How well do first-principles methods describe C9H3Co2FO6 (C2/c)?

Volume. Calculations give 10.71 Å³/atom with r2SCAN+rVV10. Experiment gives 11.00 Å³/atom (150 K, diffraction).